At the r2SCAN+rVV10 level, a random alloy of Cu2CdSnTe3Se [I-42m] shows a volume of 28.3 Å³/atom. According to r2SCAN, a random solid solution of In₀.₈₈₃Al₀.₁₁₇N [P6₃mc, no. 186] has a volume of 14.9 Å³/atom. At the r2SCAN+rVV10 level, a random solid solution of CdTe₀.₃₇₁S₀.₆₂₉ [F-43m, no. 216] shows a volume of 28.2 Å³/atom. According to r2SCAN+rVV10, BaSr₃Ir [Pmn2₁, no. 31] has a volume of 45.2 Å³/atom. According to r2SCAN+rVV10, LaCo [R-3m, no. 166] has a volume of 25.2 Å³/atom. At the r2SCAN level, a random solid solution of Sr₃V₁.₅P₀.₅O₈ [R-3m, no. 166] shows a volume of 13.7 Å³/atom. At the r2SCAN+U level, a random solid solution of GdTi₀.₁₂₅Ga₀.₈₇₅O₃ [Pnma, no. 62] shows a volume of 11.3 Å³/atom. According to r2SCAN, a random solid solution of Pd₀.₅Zn₀.₅Cu [Pm-3m, no. 221] (remark: The cell didn't keep the structure that is given, since its atoms lie 0.38 Å (rms) from their sites and it was strained by 12%, so its values are those of a distorted form) has a volume of 12.8 Å³/atom. At the r2SCAN level, a random alloy of Ba0.65Ca0.35MoO4 [I41/a] shows a volume of 15.4 Å³/atom. According to r2SCAN+rVV10, gallium(I) bromide (GaBr) [C2/m, no. 12] has a volume of 31.3 Å³/atom. According to r2SCAN, a random solid solution of Ca₀.₂₅Tm₀.₇₅Ni₂Ge₂ [I4/mmm, no. 139] has a volume of 15.7 Å³/atom. At the r2SCAN+U level, La₄Ti₅Si₄O₂₂ [C2/m, no. 12] shows a volume of 12.2 Å³/atom. According to r2SCAN, a random solid solution of Ti₂.₅Sc₂.₅Ge₃ [P6₃/mcm, no. 193] has a volume of 17.9 Å³/atom. At the r2SCAN level, a random solid solution of Gd₀.₇₅Er₀.₂₅VO₄ [I4₁/amd, no. 141] shows a volume of 13.5 Å³/atom. At the r2SCAN level, a random solid solution of CuAl₀.₂₅In₀.₇₅Se₂ [I-42d, no. 122] shows a volume of 23.8 Å³/atom. At the r2SCAN+rVV10 level, VTe [P4/nmm] shows a volume of 25.4 Å³/atom. In experiments on VTe (P63/mmc), the volume is 20.61 Å³/atom (diffraction). At the r2SCAN+rVV10 level, a random solid solution of Hf₀.₉Zr₀.₁Se₃ [P2₁/m, no. 11] shows a volume of 23.7 Å³/atom. According to r2SCAN+rVV10, CaCoB [P4/nmm, no. 129] has a volume of 16.9 Å³/atom. According to r2SCAN, a random solid solution of Zn₀.₆₂₉Pb₀.₃₇₁Se [F-43m, no. 216] (remark: The cell didn't keep the structure that is given, since its atoms moved up to 1.5 Å from their sites and it was strained by 8%, so its values are those of a distorted form) has a volume of 26.7 Å³/atom. At the r2SCAN level, a random solid solution of NbV₀.₅P₀.₅O₅ [Pnma, no. 62] shows a volume of 15.2 Å³/atom. At the r2SCAN level, a random solid solution of Sc₀.₆₅In₀.₃₅NbO₄ [P2/c, no. 13] shows a volume of 11.8 Å³/atom. At the r2SCAN+rVV10 level, Sc₅AsTe₅ [C2/m, no. 12] shows a volume of 26.0 Å³/atom. At the r2SCAN level, rock-salt BaO [Fm-3m] shows a volume of 21.3 Å³/atom. At the r2SCAN level, molybdenum dinitride (MoN₂) [P6₃/mmc, no. 194] shows a volume of 9.4 Å³/atom. According to r2SCAN, BiZrO₄ [P-1, no. 2] has a volume of 13.3 Å³/atom. At the r2SCAN+U level, AlVF₆ [R-3, no. 148] shows a volume of 11.6 Å³/atom. According to r2SCAN, a random solid solution of Hf₂.₅Y₂.₅Ge₄ [Pnma, no. 62] has a volume of 21.2 Å³/atom. According to r2SCAN, a random alloy of Cu2Zn0.083Mg0.917SiSe4 [Pmn21] has a volume of 21.9 Å³/atom. According to r2SCAN, SrAg₂GeSi [I4mm, no. 107] has a volume of 20.8 Å³/atom. According to r2SCAN+rVV10, a random solid solution of Bi₁.₂₅Ir₀.₇₅Te₃ [R-3m, no. 166] has a volume of 30.8 Å³/atom. At the r2SCAN+rVV10 level, a random solid solution of Ge₀.₉₃₃Mg₀.₀₆₇Te [R3m, no. 160] shows a volume of 27.1 Å³/atom. According to r2SCAN, NiAs-type RhBi [P63/mmc] has a volume of 21.0 Å³/atom. As measured, it has a volume of 20.55 Å³/atom (diffraction).